How well do first-principles methods describe C6H12N2O4 (P21)?

Volume
- calculated, r2SCAN+rVV10: 8.13 Å³/atom
- measured: 8.45 Å³/atom (153 K, diffraction)